Simulation summary

crystal  space group  system  experiment  theory  result
wurtzite BeO  -  +2.25% shear deformation between [0001] and [11-20]  unstrained BeO (wurtzite, P63mc): band gap 10.6 eV  DFT (PBEsol)  calculated smallest direct gap 7.412 eV
PbSi5C6  P3m1  -  -  MACE-MPA-0 (machine-learned potential)  shear modulus (Hill average) 117.7 GPa; Young's modulus (Hill average) 296.2 GPa; elastic constant C11 390.8 GPa; elastic constant C12 100.5 GPa; elastic constant C13 107.0 GPa; elastic constant C33 432.5 GPa